First-principles data

Measurements on unstrained WB (I41/amd) find a volume of 10.27 Å³/atom (diffraction). alpha-tungsten monoboride (I4_1/amd) (-4.5% uniaxial strain parallel to [001]) was studied in PET-OMAD-S (machine-learned potential), where its average volume per atom equals 10.1 A^3/atom.
TiSi2O6 (C222) (at a pressure of 2 GPa) was studied in rigid-ion Morse (force field), where its average volume per atom equals 15.3 A^3/atom.
GaB3N4 (Imm2) (at a pressure of 3 GPa) was studied in rev-vdW-DF2, where its average volume per atom equals 9.7 A^3/atom.
Within PBE+D3(BJ), HfSnP2I2 (Pm) (-2% equibiaxial strain in (100)) is found to have an average volume per atom of 27.0 A^3/atom.